Experimentally, Cu3Nb2O8 (P-1) has a band gap of 2.5 eV (film, 145 nm, 295 K, UV-vis absorption edge). At the HSE06 level, Cu₃Nb₂O₈ (copper niobium oxide) (space group P1̄) shows a calculated VBM–CBM gap of 3.26 eV. At the r2SCAN+rVV10 level, Br₂ClINb (space group Immm) shows a calculated VBM–CBM gap of 0.95 eV. Measurements on La2Se3 (I-43d) find a band gap of 2.3 eV. According to HSE06, La2Se3 (space group Pnma) has a calculated VBM–CBM gap of 1.15 eV. At the HSE06 level, Ba2BiAt (space group Fd-3m) shows a calculated VBM–CBM gap of 1.35 eV.